First-principles data

Formula; Symmetry; Case; Functional; Remark; Result; observed
wurtzite CdSe; -; +3% uniaxial strain along [0001], other dimensions held; PBEsol; without LO-TO splitting; highest Γ-point phonon frequency 172 cm⁻¹; -
L10 PtCo; No. 123; -; PBEsol; -; frequency of the lowest Γ-point optical mode (negative values denote imaginary frequencies) 162.3 cm⁻¹; -
2H-GaAgO2; No. 194; -2.4% biaxial strain in the (0001) plane; PBE; -; frequency of the lowest Γ-point optical mode (negative values denote imaginary frequencies) 40.26 cm⁻¹; -
Cr2Fe6P3; Pmmn; -; PBE; -; calculated k-mesh bandgap (can be wider than the actual bandgap, values under 0.1 eV given as 0) 0.00 eV; -
hexagonal indium nitride (InN); No. 187; -; WC; -; calculated energy band gap 0.0 eV; InN (P63mc): band gap = 0.68 eV (300 K, direct)
β-MnB; -; -1% uniaxial strain along [100]; PBE; -; "N(E) within ~0.2 eV of EF 0.496 states/eV per atom; spin polarization P close to the Fermi level 26.79 %; largest local magnetic moment (spin contribution) 1.921 μB; strain energy per atom 0.921 meV atom⁻¹; axial stress under uniaxial loading (tensile positive) -3.369 GPa"; -
ZnTe; F-43m; -; MS2; -; average volume per atom 28 Å³ per atom; volume = 28.22 Å³/atom (diffraction)
cubic calcium tin oxide (Ca6SnO8); No. 225; -; PBE; -; hole conductivity effective mass (directional harmonic mean) 1.081 m0; -
B82 InNi2; -; at 2 GPa; PBE; -; ΔV/V0 -1.482 %; -
rhombohedral ordered In0.5Ga0.5N; No. 160; +1% uniaxial strain along [0001]; PET-OMat-S (machine-learned potential); -; average volume per atom 14 Å³ per atom; -
Ag5CuSn2; Pmm2; -; PBEsol; -; d_max from Ag to its first coordination shell 3.009 Å; -
hexagonal indium gallium nitride (InGa2N3); No. 186; +1% uniaxial strain along [11-20]; r²SCAN; -; "strain energy per atom 0.813 meV atom⁻¹; axial stress under uniaxial loading (tensile positive) 2.281 GPa"; -
LiCuS; F-43m; at 4 GPa; PBEsol; -; frequency of the lowest Γ-point optical mode (negative values denote imaginary frequencies) 193.1 cm⁻¹; -
NbS2Cl2; C2/m; -1.6% uniaxial strain along [100]; GLLB-SC; -; hole conductivity effective mass (directional harmonic mean) 2.251 m0; -
orthorhombic Hf2GeSiO8; No. 35; -; PBE; -; hole conductivity effective mass (directional harmonic mean) 2.114 m0; -
tetragonal NiLa2SiSe6; No. 123; at 5 GPa; PBEsol; -; "unit-cell parameter a 4.683 Å; lattice parameter c 9.428 Å; crystal density 6.733 g/cm3; mean distance to the closest neighbouring atom 2.508 Å; ⟨dNN⟩ (Se site, 2-fold coordination) 2.347 Å"; -